Formula	Space group	Theory	Result	measured
trigonal AlGa3In2N6	P31m	SevenNet-0+D3(BJ) (machine-learned potential)	VRH shear modulus G 76.89 GPa; Hill-averaged Young's modulus 200.8 GPa; Γ-point frequency of the computational cell's topmost phonon branch 718.4 1/cm; alloy formation enthalpy from the P3m1 parent compounds GaAlN2 and GaInN2 -9.446 meV atom⁻¹; ν_VRH 0.305; empirical-model Hv 11.61 GPa	-
rhombohedral AgCa	R-3m	PET-OMat-S (machine-learned potential)	VRH shear modulus G 14.02 GPa; Hill-averaged Young's modulus 37.25 GPa; C11 49.64 GPa; C12 29.59 GPa; C44 17.54 GPa; ν_VRH 0.329	-
cubic AsGa	-	vdW-DF-cx	VRH shear modulus G 39.96 GPa; Hill-averaged Young's modulus 99.64 GPa; C11 102.7 GPa; C12 46.99 GPa; C44 50.91 GPa; ν_VRH 0.247	shear modulus = 46.6 GPa, Young's modulus = 120 GPa (zincblende), C11 = 118.8 GPa (single crystal, 298 K, adiabatic), C12 = 53.8 GPa (zinc blende, 300 K), C44 = 59.8 GPa (300 K), Poisson's ratio = 0.29 (sphalerite)
monoclinic Fe2Ni3	C2/m	EAM (force field)	VRH shear modulus G 83.71 GPa; Hill-averaged Young's modulus 218.4 GPa; ν_VRH 0.304; longitudinal acoustic velocity (polycrystalline average) 5.746 km s⁻¹; polycrystalline transverse sound velocity 3.048 km s⁻¹; θD^el 461.6 K	-
orthorhombic ordered Zr0.5Ti0.5Si	Pmc21	PET-MAD-S 1.6 (machine-learned potential)	VRH shear modulus G 91.26 GPa; Hill-averaged Young's modulus 223.0 GPa	-
monoclinic ordered Sc0.6In0.4N	C2/m	GGA-PBEsol	VRH shear modulus G 120.9 GPa; Hill-averaged Young's modulus 301.4 GPa; ν_VRH 0.247; longitudinal acoustic velocity (polycrystalline average) 7.641 km s⁻¹; polycrystalline transverse sound velocity 4.430 km s⁻¹	-
monoclinic PtS4Sn	P2/m	MACE-MPA-0+D3(BJ) (machine-learned potential)	VRH shear modulus G 28.48 GPa; Hill-averaged Young's modulus 72.10 GPa; ν_VRH 0.266	-
β-Cl2Mg	P-3m1	PBE+D4	VRH shear modulus G 14.67 GPa; Hill-averaged Young's modulus 36.73 GPa; ν_VRH 0.252	-